- PdRhTe [P2_1/m]: r2SCAN formation energy -0.28 eV/atom
- RbLiZnO2 [I-4m2]: HSE06 theoretical band gap 3.93 eV
- Ba2Pd6SbP [R-3m]: r2SCAN states at the Fermi level 0.51 per eV per atom
- VPt7 [I4/mmm]: r2SCAN volume 15.0 Å³/atom
- Sr2ZrRh4Sb3 [P-4m2]: r2SCAN permittivity at 633 nm (ε1) 3.6, permittivity at 633 nm (ε2) 11
- Y3IrZn3 [C2/m]: r2SCAN nearest neighbours (Ir–Zn) 2.54 Å, nearest neighbours (Zn–Zn) 2.64 Å, nearest neighbours (Y–Ir) 2.85 Å, nearest neighbours (Y–Zn) 3.00 Å
- Y2Au2Zn3 [C2/m]: r2SCAN permittivity at 633 nm (ε1) -10, permittivity at 633 nm (ε2) 14
- CsCl-type ScAg: r2SCAN colour CIELAB (L*) 65, colour CIELAB (a*) 9, colour CIELAB (b*) -5, colour CIELAB (C*) 10
- antimony oxychloride (SbOCl) [P2_1/c]: r2SCAN volume 23.0 Å³/atom [expt.: volume = 22.66 Å³/atom (diffraction)]
- starkeyite (MgSO4·4H2O): r2SCAN+rVV10 nearest neighbours (H–O) 0.97 Å, nearest neighbours (S–O) 1.47 Å, nearest neighbours (Mg–O) 2.03 Å
- Sr3Zn2In [P4/mmm]: r2SCAN unscreened plasma energy of free electrons 4.75 eV, least unscreened plasma energy over polarisations 4.24 eV, lowest plasmon 9.97 eV, plasmonic quality −ε1/ε2 at 633 nm 0.60, sunlight absorbed by an opaque piece 33 %, daylight through a 10 nm film 37 %
- SrCaHf2O6 [Imm2]: HSE06 theoretical band gap 5.76 eV